{"compound": "TiTa2W5", "space_group": "Pm", "method": "MACE-MPA-0 (machine-learned potential)", "min. optical phonon freq. at Γ (imag. as negative) [cm^-1]": 129.0}
{"compound": "C1 Mo2 P2 Sr2", "space_group": "C2/m, No. 12", "method": "MACE-MPA-0 (machine-learned potential)", "average volume per atom [Å³ per atom]": 20.0}
{"compound": "AlB2-type CrB2", "space_group": "P6/mmm", "system": "-1.5% biaxial strain in the (0001) plane", "method": "DFT (PBEsol)", "remark": "doubtful", "mean in-plane stress σ∥ (positive = tensile) [GPa]": -8.384}
{"compound": "Ba5Ga6", "space_group": "P-6m2", "method": "r2SCAN meta-GGA", "compression modulus [GPa]": 30}
{"compound": "Rb2Sc2Bi2S", "space_group": "I4/mmm", "method": "PBEsol+SOC", "electronic density of states near the Fermi level (within about 0.2 eV) [states/eV per atom]": 0.187}
{"compound": "Cu2 Mg1 S4 Si1", "space_group": "Pmn2_1, No. 31", "system": "+1% biaxial strain in the (001) plane", "method": "HSE06 hybrid DFT", "average volume per atom [Å³ per atom]": 19.2, "measured": "unstrained Cu2 Mg1 S4 Si1 (Pmn21): volume 18.83 Å³/atom (293 K, diffraction)"}
{"compound": "IrAl8", "space_group": "I4/mmm", "system": "-2.25% biaxial strain in the (110) plane", "method": "HSE06 hybrid DFT", "electronic density of states near the Fermi level (within about 0.2 eV) [states/eV per atom]": 0.353, "energy relative to the unstrained structure [meV per atom]": 11.21, "mean in-plane stress σ∥ (positive = tensile) [GPa]": -5.611}
{"compound": "Br2 Cl2 Cs2 Mg1", "space_group": "I4/mmm, No. 139", "method": "r2SCAN+SOC", "remark": "doubtful", "hole eff. mass (directional harmonic avg.) [m_0]": 2.384}
{"compound": "Pb3 S4 Se2 Sn3", "space_group": "P3m1, No. 156", "system": "-1% uniaxial strain along [11-20]", "method": "DFT (PBEsol)", "average volume per atom [Å³ per atom]": 25.4}
{"compound": "cubic perovskite barium bismuthate", "system": "at 4.5 GPa", "method": "MACE-MPA-0 (machine-learned potential)", "average volume per atom [Å³ per atom]": 16.7, "measured": "BaBiO3 (C2/m) at ambient pressure: volume 16.35 Å³/atom (diffraction)"}
{"compound": "Ca1 Ir1 Pd1", "space_group": "Imma, No. 74", "method": "r2SCAN meta-GGA", "crystal density [g/cm3]": 10.25, "mean distance to the closest neighbouring atom [Å]": 2.782, "a [Å]": 5.152, "b [Å]": 5.426, "c lattice constant [Å]": 7.850, "⟨d⟩ from the Pd site to its 6 NNs [Å]": 2.712}
{"compound": "Cu4 Ge1 Ni2 O10 Si1", "space_group": "Cm, No. 8", "system": "+1.5% uniaxial strain along [001]", "method": "DFT (PBEsol)", "remark": "doubtful", "energy relative to the unstrained structure [meV per atom]": 1.420, "applied uniaxial stress (σ > 0 for tension) [GPa]": 2.603}